First-principles data

1. Ag5(BF4)F4 (I-4, tetragonal): r2SCAN mean Bader basin volume (Ag) 20.4 Å³, mean Bader basin volume (B) 1.0 Å³, mean Bader basin volume (F) 12.8 Å³
2. NH4TlCl4 (I41/a): r2SCAN+rVV10 volume 18.5 Å³ per atom; vs measured: volume = 19.23 Å³/atom (diffraction)
3. CoNi (C2, monoclinic): r2SCAN states at the Fermi level per eV per atom of its element (Co 3d) 0.84, states at the Fermi level per eV per atom of its element (Ni 3d) 0.80
4. NbCo4Zn (F-43m, cubic): r2SCAN colour CIELAB (L*) 79, colour CIELAB (a*) 4, colour CIELAB (b*) -1, colour CIELAB (C*) 4
5. BaRh2Ga9 (P6/mmm): r2SCAN electrons per atom (filled shells, Ga 4p) 2.1, band centre from the Fermi level (filled shells, Ga 4p) -3.80 eV
6. BaPuCl4 (C2/c, monoclinic): r2SCAN+U calculated least direct gap 0.82 eV, calculated band gap with spin-orbit coupling 0.56 eV
7. Sn2GeI6 (P-31m, trigonal): r2SCAN+rVV10 electrons per atom (filled shells, I 5p) 5.2, band centre from the valence band top (filled shells, I 5p) -2.19 eV
8. Hf2Co2Ga (Immm, orthorhombic): r2SCAN sizes of spin moments (with spin-orbit coupling, Co) 0.95 μB, net spin moment (with spin-orbit coupling) 1.54 μB per formula unit
9. RbLiPaTe4 (P2_1/m, monoclinic): r2SCAN+rVV10 quadrupole coupling size (Li) 0.087 MHz, highest NQR line (Li) 0.049 MHz
10. TiNiPdZn (I-4m2, tetragonal): r2SCAN wavelength (dip in reflectance) 420 nm, reflectance (dip in reflectance) 50 %
11. Ti3Ru2Pt (P4/mmm): r2SCAN plasma frequency 4.02 eV, rms Fermi velocity 3.41 ×10⁵ m/s, resistivity times mean free path 11.5 ×10⁻¹⁶ Ω m², lowest plasma frequency 2.81 eV, highest plasma frequency 4.51 eV, resistivity times mean free path along best axis 9.04 ×10⁻¹⁶ Ω m²
12. Ba(VO)2(PO4)2 (P2_1/c, monoclinic): r2SCAN+U nearest neighbours (P–O) 1.52 Å, nearest neighbours (V–O) 1.61 Å, nearest neighbours (Ba–O) 2.71 Å
13. Ag2Cu3F8 (C2/m): r2SCAN electron density of states mass 18 m_e, effective density of conduction states at 300 K 1.9e+21 per cm³, distance to the next conduction band of its spin 0.00 eV, distance to the conduction bottom of the other spin 1.08 eV, hole mass 2.4 m_e, hole density of states mass 2.7 m_e
14. BiCoS2 (R-3m, rhombohedral): r2SCAN field gradient Vzz (Bi) 60.8 ×10²¹ V/m², field gradient's asymmetry (Bi) 0.00, quadrupole coupling size (Bi) 621 MHz, highest NQR line (Bi) 103 MHz, field gradient Vzz (Co) 2.57 ×10²¹ V/m², field gradient's asymmetry (Co) 0.00
15. Y6Co2Sn (Immm): r2SCAN plasma frequency 1.27 eV, rms Fermi velocity 1.77 ×10⁵ m/s, resistivity times mean free path 59.1 ×10⁻¹⁶ Ω m², lowest plasma frequency 1.10 eV, highest plasma frequency 1.49 eV, resistivity times mean free path along best axis 45.1 ×10⁻¹⁶ Ω m²
16. HfVSi (I4/mmm, tetragonal): r2SCAN quadrupole coupling size (V) 1.43 MHz, highest NQR line (V) 0.297 MHz, field gradient Vzz (Si) -0.11 ×10²¹ V/m², field gradient's asymmetry (Si) 0.00
17. C14H10CdN12S2 (P2_1/c, monoclinic): r2SCAN+rVV10 elastic constant (C11) 51.2 GPa, elastic constant (C12) 13.9 GPa, elastic constant (C13) 8.9 GPa, elastic constant (C22) 47.7 GPa, elastic constant (C23) 10.6 GPa, elastic constant (C33) 15.4 GPa
18. Ba2Pd3ZnGa4 (P-4m2, tetragonal): r2SCAN nearest neighbours (Pd–Ga) 2.59 Å, nearest neighbours (Zn–Ga) 2.59 Å, nearest neighbours (Ba–Pd) 3.45 Å
19. Sr2Zn4In3Sn (P-4m2, tetragonal): r2SCAN field gradient Vzz (Sr) 2.16 ×10²¹ V/m², field gradient's asymmetry (Sr) 0.42, quadrupole coupling size (Sr) 15.9 MHz, highest NQR line (Sr) 2.61 MHz, field gradient Vzz (Sn) -12.6 ×10²¹ V/m², field gradient's asymmetry (Sn) 0.00
20. CaRh2Si2 (I4/mmm): r2SCAN (remark: metallic, and in good metals electrons carry most of the heat) bulk over shear modulus 1.57, longitudinal sound speed 6.34 km/s, transverse sound speed 3.72 km/s, mean sound speed 4.13 km/s, Debye temperature 481 K, minimum lattice thermal conductivity 1.2 W/(m K)
21. TlCuSbSe3 (P2_1/m, monoclinic): r2SCAN+rVV10 plasma frequency 2.10 eV, rms Fermi velocity 3.31 ×10⁵ m/s, resistivity times mean free path 38.8 ×10⁻¹⁶ Ω m², lowest plasma frequency 1.22 eV, highest plasma frequency 2.65 eV, resistivity times mean free path along best axis 25.8 ×10⁻¹⁶ Ω m²
22. LaAgSnSe3 (Pnma, orthorhombic): r2SCAN+rVV10 formation energy -1.10 eV per atom
23. Au3Ga2 (Pnma, orthorhombic): r2SCAN plasma frequency 4.81 eV, rms Fermi velocity 8.07 ×10⁵ m/s, resistivity times mean free path 18.2 ×10⁻¹⁶ Ω m², lowest plasma frequency 4.57 eV, highest plasma frequency 4.94 eV, resistivity times mean free path along best axis 17.3 ×10⁻¹⁶ Ω m²
24. Ni6Rh5Pt (Immm, orthorhombic): r2SCAN electrons per atom (filled shells, Ni 3d) 8.7, band centre from the Fermi level (filled shells, Ni 3d) -2.29 eV, electrons per atom (filled shells, Rh 4d) 8.3, band centre from the Fermi level (filled shells, Rh 4d) -2.95 eV, electrons per atom (filled shells, Pt 5d) 9.0, band centre from the Fermi level (filled shells, Pt 5d) -3.82 eV
25. bcc Sn: r2SCAN mean Bader basin volume (Sn) 26.8 Å³
26. SrCa2MnCl8 (P2/m, monoclinic): r2SCAN+U+rVV10 shifted to the HSE06 gap onset of direct absorption at 1 per μm 6.31 eV, calculated onset above band gap 0.65 eV, onset of direct absorption at 10 per μm 6.65 eV, direct absorption at 589 nm 0.00 per μm, efficiency of an ideal solar cell 0.5 μm thick by direct absorption 0.0 %
27. TiRhPd (P6_3/mmc, hexagonal): r2SCAN plasma frequency 3.98 eV, rms Fermi velocity 3.20 ×10⁵ m/s, resistivity times mean free path 10.7 ×10⁻¹⁶ Ω m², lowest plasma frequency 3.97 eV, highest plasma frequency 3.98 eV, resistivity times mean free path along best axis 8.71 ×10⁻¹⁶ Ω m²
28. CrCmO4 (I4_122, tetragonal): r2SCAN+U electron density of states mass 5.6 m_e, effective density of conduction states at 300 K 3.3e+20 per cm³, distance to the next conduction band of its spin 0.10 eV, distance to the conduction bottom of the other spin 0.75 eV, hole mass 4.4 m_e, hole density of states mass 8.2 m_e
29. K3PaGe2Te6 (C2/m, monoclinic): r2SCAN+rVV10 nearest neighbours (Pa–Te) 3.01 Å, nearest neighbours (Ge–Te) 3.02 Å, nearest neighbours (K–Te) 3.49 Å
30. TlRu(HF2)F4 (P1, triclinic): r2SCAN shifted to the HSE06 gap calculated onset above band gap 0.98 eV, onset of direct absorption at 10 per μm 4.87 eV, direct absorption at 589 nm 0.00 per μm, efficiency of an ideal solar cell 0.5 μm thick by direct absorption 1.8 %
31. MnBr2Cl (Pnna): r2SCAN+U+rVV10 formation energy -0.97 eV per atom
32. Fr3As2Br9 (P-3m1, trigonal): r2SCAN+rVV10 shifted to the HSE06 gap calculated onset above band gap 0.05 eV, onset of direct absorption at 10 per μm 2.95 eV, direct absorption at 589 nm 0.00 per μm, efficiency of an ideal solar cell 0.5 μm thick by direct absorption 9.2 %